Task: estimate the HSE06 result for Mo2SnP (Pmn21).
Answer: calculated VBM–CBM gap 0.0 eV

Q: What does DD-r²SCANH give for Zn4SSeTe2 (Cm) (uniaxial strain ε = -1.5% along [010])?
A: The calculated VBM–CBM gap is 1.6 eV.

Task: estimate the SevenNet-l3i5 (machine-learned potential) result for MnPtNi4 (Cmmm) (-1.5% uniaxial strain along [100]).
Answer: E_strain 1.106 meV atom⁻¹ and uniaxial tensile stress (negative in compression) -1.924 GPa

Task: estimate the PBEsol result for Sr3Sc2O5Se (P4/mmm).
Answer: formation energy per atom -3.1 eV atom⁻¹

Task: estimate the HSE06 result for Y2Co2Te (P-6m2) (remark: doubtful).
Answer: lowest ω_opt(Γ) (< 0 if imaginary) -289.8 cm⁻¹

Q: What does HSE06 give for LiTiZnGa (Pmmm)?
A: The polycrystalline transverse sound velocity is 3.001 km s⁻¹ and the θD^el is 401.4 K.

Q: What does SevenNet-0 (machine-learned potential) give for Zr2N2Se (P63/mmc) (remark: without LO-TO splitting)?
A: The top zone-centre optical mode is 501 cm⁻¹.

Task: estimate the HSE06 result for Si7C (Pm) (in the Ge7C lattice) (remark: without LO-TO splitting).
Answer: top zone-centre optical mode 626 cm⁻¹

Q: What does r2SCAN give for V6CuAg3 (Amm2)?
A: The DOS within ~0.4 eV of EF is 0.789 states/eV per atom, the maximum zone-centre vibrational frequency of the computational cell is 305.1 cm⁻¹ and the ΔE_mix vs. I4/mmm V3Ag2 and I4/mmm V3Cu2 is 33.95 meV atom⁻¹.

Q: What does LDA give for Be3CdZn2Se6 (P3m1)?
A: The mh* (harmonic average over directions) is 0.416 m0.

Q: What does PET-OMAD-S (machine-learned potential) give for SnGeSi6 (Pmm2) (at p = 4 GPa) (remark: without LO-TO splitting)?
A: The top zone-centre optical mode is 502 cm⁻¹.

Task: estimate the rev-vdW-DF2 result for rhombohedral graphite (C) (R-3m).
Answer: total energy with respect to the diamond structure -41.20 meV atom⁻¹

Task: estimate the HSE06+D3(BJ) result for LaHCl2 (P63/mmc).
Answer: calculated smallest valence-to-conduction band gap at the same k-point 5.667 eV

As measured, unstrained AgTlSe2 (P-31m) has a volume of 28.01 Å³/atom (diffraction).
Task: estimate the HSE06 result for AgTlSe2 (R-3m) (-1.2% biaxial strain parallel to (11-20)) (remark: doubtful: the cells may differ in a second way, such as a distortion that only some of them made, so their differences needn't come from the stated change).
Answer: volume per atom 23 A^3/atom

Task: estimate the LDA result for InSeF (C2/m) (remark: without LO-TO splitting).
Answer: top zone-centre optical mode 369 cm⁻¹

Q: What does RS-DDH give for MgTlBiCl6 (P312) (-1.2% biaxial strain in the (11-20) plane)?
A: The calculated VBM–CBM gap is 5.5 eV.

Q: What does HSE06 give for rhombohedral aluminium carbide (R-3m) (uniaxial strain ε = +1% along [11-20])?
A: The calculated smallest valence-to-conduction band gap at the same k-point is 2.899 eV.

Q: What does r2SCAN give for La2Ir2Cu (Immm)?
A: The formation energy per atom is -0.6 eV atom⁻¹.

Q: What does r2SCAN give for Ge4Si3C (Pm) (biaxially strained by -3.6% in the (100) plane, cell otherwise fixed)?
A: The DOS within ~0.2 eV of EF is 0.122 states/eV per atom, the E_strain is 37.38 meV atom⁻¹ and the mean biaxial stress (tension positive) is -9.525 GPa.

Q: What does LDA give for MgHg2ZnTe4 (P3m1) (under +2.25% shear between [11-20] and [0001]) (remark: doubtful: the gap is so narrow that the bands may be crossed or inverted)?
A: The calculated smallest valence-to-conduction band gap at the same k-point is 0.021 eV.

Task: estimate the r2SCAN result for Sc2Ru2Al (Immm) (+1.6% biaxial strain parallel to (001)).
Answer: DOS within ~0.2 eV of EF 0.588 states/eV per atom, E_strain 7.256 meV atom⁻¹ and mean biaxial stress (tension positive) 4.107 GPa

Q: What does PET-OMAD-S (machine-learned potential) give for Ag2CuSbTe4 (I-42m) (uniaxial ε_[100] = +2%, ε⊥ = 0)?
A: The lowest ω_opt(Γ) (< 0 if imaginary) is 32.01 cm⁻¹.

Task: estimate the r²SCAN+D3(BJ) result for SrCdSn2O6 (R3).
Answer: CBM effective mass 0.26 m0

Task: estimate the PBEsol+DMFT result for HfRh2Zn (Immm).
Answer: largest paramagnetic-state d-shell local moment at long times 0.000 μB, max. instantaneous d moment 1.155 μB and mass enhancement m*/m 1.040

Task: estimate the HSE06 result for Ta2CuAs4 (P-4m2) (in the Zr2CuAs4 lattice).
Answer: calculated VBM–CBM gap 0.0 eV

Q: What does PET-OMat-S (machine-learned potential) give for RbYO2 (P63/mmc) (remark: without LO-TO splitting)?
A: The top zone-centre optical mode is 485 cm⁻¹.

Q: What does r2SCAN give for CaAu5 (P6/mmm)?
A: The 300 K lattice-scattering resistivity in the basal plane is 22.38 uOhm cm, the 300 K lattice-scattering resistivity along c is 9.116 uOhm cm, the dimensionless electron–phonon coupling λel-ph is 0.521 and the conduction-electron mean free path at 300 K is 8.625 nm.

Task: estimate the optPBE-vdW result for MgCoGe (P4/nmm) (biaxially strained by +1.5% in the (001) plane, cell otherwise fixed) (remark: without LO-TO splitting).
Answer: top zone-centre optical mode 266 cm⁻¹

Task: estimate the PBEsol+SOC result for ruthenium monoboride (RuB) (P63/mmc).
Answer: lowest ω_opt(Γ) (< 0 if imaginary) 209.0 cm⁻¹

In experiments on Sb2Te2Se (R-3m), the volume is 30.32 Å³/atom (302 K, diffraction).
Q: What does PBEsol give for Sb2Te2Se (Immm)?
A: The volume per atom is 30 A^3/atom.

Task: estimate the r²SCAN+D3(BJ) result for Pt3TeSSe4 (P3m1) (+2% biaxial strain parallel to (0001)).
Answer: a 3.829 angstrom, lattice constant c 14.93 angstrom, mass density 9.294 g cm⁻³, average nearest-neighbor distance 2.537 angstrom, shortest S nearest-neighbour distance 2.499 angstrom and distance from S to its farthest first-shell neighbor 2.499 angstrom

Task: estimate the DD-r²SCANH result for gallium tantalate (GaTaO4) (Cmmm) (uniaxial strain ε = +1% along [100]).
Answer: calculated smallest valence-to-conduction band gap at the same k-point 4.106 eV